## beta-GaAlO3 (space group C2/m)
PW91 results
computed band gap: 3.11 eV
experiment: GaAlO3 (alloy, R-3c): band gap = 6.45 eV (film, XPS energy-loss onset)

## B3In4N8Y (space group P3m1)
PBEsol results
density: 5.963 g/cm³
mean distance to the nearest neighbour: 1.841 Å
lattice constant a: 3.216 Å
lattice constant c: 21.54 Å
mean distance from the B site to its 4 nearest neighbours: 1.816 Å